Computed values

Compound	Space group	Case	Method	Remark	Result	experimental value
MnPrSi	P4/nmm	-	r2SCAN+SOC	-	density of states within about 0.2 eV of the Fermi level 0.846 states/eV per atom; largest spin moment on one atom 2.113 μB; largest orbital moment on one atom, in size 0.436 μB	MnPrSi (Pmmn): ordered moment 2.86 μB (for Mn, 2 K, neutron powder diffraction)
La$_4$GeSb	-	(001)-oriented film, film thickness ~9 Å, plane indexed on the ordered lattice, As replacing the outermost Sb atoms	vdW-DF3-opt2	-	density of states within about 0.2 eV of the Fermi level 1.626 states/eV per atom	-
Zn$_4$Pd$_5$Sc(110)	P4/mmm	9.0 Å slab	HISS	-	density of states within about 0.2 eV of the Fermi level 0.265 states/eV per atom	-
LaPd2Ga	R-3m	(11-20) surface, 6.6 Å film	rev-vdW-DF2	-	density of states within about 0.2 eV of the Fermi level 0.600 states/eV per atom	-
ordered Ga$_2$S$_{1.5}$Te$_{1.5}$	Cm	two-dimensional (2D) nanosheet, 1 layer thick	mBEEF	-	density of states within about 0.2 eV of the Fermi level 0.135 states/eV per atom	-
Cr$_4$Mo	I4/m	-	MS0	-	density of states within about 0.2 eV of the Fermi level 0.609 states/eV per atom	-
Ga$_4$Fe$_4$Y$_3$(001)	I$\bar{4}$3m	7.3 Å slab	DFT-HSE06	-	density of states within about 0.2 eV of the Fermi level 0.498 states/eV per atom; spin polarisation near the Fermi level 15.18 %; largest spin moment on one atom 2.837 μB	-
Cu$_4$Ni	I4/mmm	-	HISS	-	density of states within about 0.2 eV of the Fermi level 0.286 states/eV per atom	-
Co5GeSi4	P4/m	(101) surface, 9.7 Å film	DFT-PBEsol	-	density of states within about 0.2 eV of the Fermi level 0.771 states/eV per atom	-
Ti$_4$CO$_5$(100)	C2/m	6.1 Å slab	LDA+U	doubtful	density of states within about 0.2 eV of the Fermi level 0.320 states/eV per atom	-
Co$_2$RhFe(100)	I$\bar{4}$m2	7.2 Å slab	DFT-r2SCAN	-	density of states within about 0.2 eV of the Fermi level 0.759 states/eV per atom; spin polarisation near the Fermi level -61.14 %; largest spin moment on one atom 3.307 μB	-
Ta$_2$ZrHfSi$_2$(100)	I4mm	3.8 Å slab	DFT-PBEsol	-	density of states within about 0.2 eV of the Fermi level 1.349 states/eV per atom	-
Ru$_2$ZrSi$_2$(100)	I4/mmm	8.1 Å slab	HISS	-	density of states within about 0.2 eV of the Fermi level 0.334 states/eV per atom	-
Co5Al	P-62m	(10-10) surface, 11.2 Å film	DFT-HSE06	doubtful: the cells may be in different spin or electronic states, so their differences needn't come from the stated change	density of states within about 0.2 eV of the Fermi level 0.202 states/eV per atom; spin polarisation near the Fermi level 14.79 %; largest spin moment on one atom 2.019 μB	-
W4Mo3	C2/m	(110) surface, 4.3 Å film	DFT-r2SCAN	-	density of states within about 0.2 eV of the Fermi level 1.008 states/eV per atom	-
Ag$_6$Y$_2$Ca	P6/mmm	-	DFT-HSE06	-	density of states within about 0.2 eV of the Fermi level 0.519 states/eV per atom	-
Ga$_2$LaGe$_2$(11$\bar{2}$0)	P$\bar{3}$m1	4.4 Å slab	DFT-r2SCAN	doubtful	density of states within about 0.2 eV of the Fermi level 0.324 states/eV per atom	-
In$_2$Au$_5$(100)	C2/c	13.1 Å slab	DFT-r2SCAN	doubtful	density of states within about 0.2 eV of the Fermi level 0.321 states/eV per atom	-
ZrTi2WN2	Amm2	(010) surface, 6.9 Å film	DFT-PBEsol	-	density of states within about 0.2 eV of the Fermi level 0.872 states/eV per atom	-
Zn$_5$Cu$_4$Ba$_2$(001)	C2/m	18.7 Å slab	DFT-PBEsol	-	density of states within about 0.2 eV of the Fermi level 0.480 states/eV per atom	-
ordered MgZr$_{0.5}$Ti$_{0.5}$	P4mm	-	r2SCAN+D3(BJ)	-	density of states within about 0.2 eV of the Fermi level 0.570 states/eV per atom; mean Fermi velocity 3.487 10⁵ m/s	-
NbMoAl6	C2/m	(010) surface, 9.7 Å film	DFT-r2SCAN	-	density of states within about 0.2 eV of the Fermi level 0.270 states/eV per atom; spin polarisation near the Fermi level -0.19 %; largest spin moment on one atom 0.168 μB	-
In$_2$PdLa$_3$Mg$_3$	-	(10$\bar{1}$0)-oriented film, film thickness ~13 Å, plane indexed on the ordered lattice, Al replacing the outermost In atoms	DFT-PBEsol	-	density of states within about 0.2 eV of the Fermi level 1.117 states/eV per atom	-
InAg$_2$Au	I4/mmm	-	DFT-PBEsol	-	density of states within about 0.2 eV of the Fermi level 0.300 states/eV per atom; mean Fermi velocity 11.40 10⁵ m/s; shear modulus (Hill average) 26.95 GPa; Young's modulus (Hill average) 75.01 GPa; elastic constant C11 135.8 GPa; elastic constant C12 114.9 GPa	-
SnTaSe$_4$	C2/m	-	HSE06+D3(BJ)	-	density of states within about 0.2 eV of the Fermi level 0.341 states/eV per atom	-
Zn$_6$AuPd$_2$(10$\bar{1}$0)	P$\bar{6}$2m	6.4 Å slab	DFT-r2SCAN	-	density of states within about 0.2 eV of the Fermi level 0.396 states/eV per atom	-
Al$_4$RhRu$_3$(100)	I4/mmm	10.5 Å slab	DFT (LDA)	doubtful	density of states within about 0.2 eV of the Fermi level 0.711 states/eV per atom	-
InSrBa	F$\bar{4}$3m	-	HSE03	-	density of states within about 0.2 eV of the Fermi level 1.357 states/eV per atom; mean Fermi velocity 2.048 10⁵ m/s	-
RhCr$_2$N(11$\bar{2}$0)	R3m	8.0 Å slab	r2SCAN+rVV10	-	density of states within about 0.2 eV of the Fermi level 0.979 states/eV per atom	-
RhIr$_2$La$_4$	C2/m	-	DFT-HSE06	-	density of states within about 0.2 eV of the Fermi level 0.502 states/eV per atom	-
VSn2Se6	P-31m	sheet, 2 layers	rev-vdW-DF2	doubtful: the cells may differ in a second way, such as a distortion that only some of them made, so their differences needn't come from the stated change	density of states within about 0.2 eV of the Fermi level 0.294 states/eV per atom	-
Ti$_5$Mg	P$\bar{6}$m2	-	r2SCAN+rVV10	-	density of states within about 0.2 eV of the Fermi level 0.866 states/eV per atom	-